DFT results

Within PET-OMat-S (machine-learned potential), CoCu2 (Fm-3m, no. 225) is found to have a bulk modulus of 108 GPa.
BiScO3 (bismuth scandate) (P3m1, no. 156) was studied in SevenNet-l3i5+D3(BJ) (machine-learned potential), where its energy of formation equals -2.30 eV/atom.
Within hybrid DFT (HSE06), BN (F-43m) (+1.5% uniaxial strain along [111]) is found to have a computed smallest direct gap of 10.12 eV. Experiment gives BN (hexagonal (layered), P63/mmc) a smallest direct gap of 6.42 eV (film, 300 K, photocurrent excitation spectroscopy).
Pb3Sn2O7 (I4/mmm, no. 139) (pressure: 15 GPa) was studied in SevenNet-l3i5 (machine-learned potential), where its volume equals 13.6 Å³/atom.